Calculated properties

## orthorhombic GaNO2Zn2 in Cmc21
B3LYP results
volume: 12.1 Å³ per atom

## MnOCl in P21/m
r2SCAN+rVV10 results
volume: 16.4 Å³ per atom

## triclinic N16OsY7Zr8 in P-1
DFT-r2SCAN results
volume: 12.9 Å³ per atom

## orthorhombic AgCs2NbS4 in Fddd
r2SCAN+rVV10 results
volume: 31.7 Å³ per atom
observed: volume 32.21 Å³/atom (diffraction)

## tetragonal ordered Cd0.5Zn0.5Te in I-42d
r2SCAN+rVV10 results
volume: 31.4 Å³ per atom

## rhombohedral Cu3SSe3V in R3m
DFT-r2SCAN results
volume: 21.1 Å³ per atom

## monoclinic In15S8Se16W in Cm
r2SCAN+rVV10 results
volume: 32.3 Å³ per atom

## tetragonal CPb2Tb4 in I4/mmm
DFT-r2SCAN results
volume: 26.8 Å³ per atom